{"compound": "TlFeSe2", "space_group": "C2/m", "system": "-3% uniaxial strain along [010]", "lab value": "unstrained TlFeSe2 (C2/m): volume 25.75 Å³/atom (diffraction)", "method": "HSE03", "remark": "not the ground state; doubtful", "volume [Å³/atom]": 25.4}